- Ti<sub>2</sub>GaC (R3m): SOGGA (remark: doubtful: it includes the strain energy of another functional's geometry) heat of formation -0.8 eV per atom
- PtPd<sub>3</sub>Ni<sub>4</sub> (I4/mmm): WC net magnetization 0.5 μ_B/atom
- Mn3Sn (P63/mmc): HSE06 net magnetization 2.6 μ_B/atom
- SrMgSn(0 1 0) (Pnma), 4.9 Å thick film: r²SCAN surface energy per unit area 0.8 J m⁻²
- HfGeTe (P4/nmm): PBEsol heat of formation -0.7 eV per atom
- B19 TiAu: PBEsol density of states N(E) averaged over approximately E<sub>F</sub> ± 0.4 eV 1.077 states/eV per atom, spin polarization around the Fermi energy 7.87 %, largest atomic spin magnetic moment 0.458 μB [measured: ordered moment 0.15 μB (orthorhombic Pmma, for Ti, neutron diffraction)]
- Zr<sub>2</sub>Rh<sub>2</sub>Au(1 0 0) (P4/mbm), 3.7 Å thick film: HISS theoretical energy band gap 0.0 eV
- LaRhP(1 1 0) (I4<sub>1</sub>md), 7.2 Å thick film: PBEsol WF 3.5 eV
- NbSn2 (I4/mcm), (101) surface, 8.6 Å film: SCAN+rVV10 (remark: doubtful: it includes the strain energy of another functional's geometry) surface energy per unit area 1.2 J m⁻²
- V6Cr7 (R-3m), Mo substituting for V (15-fold site), 1 in 24: SevenNet-0 (machine-learned potential) energy of substitution -0.2 eV
- RuAsO<sub>4</sub> (I4<sub>1</sub>md), neutral vacant As site (VAs), calculated in a cell of 24 atoms: PBEsol density of states N(E) averaged over approximately E<sub>F</sub> ± 0.4 eV 0.401 states/eV per atom
- TaAlSi (P3<sub>2</sub>12): rev-vdW-DF2 density of states N(E) averaged over approximately E<sub>F</sub> ± 0.2 eV 0.434 states/eV per atom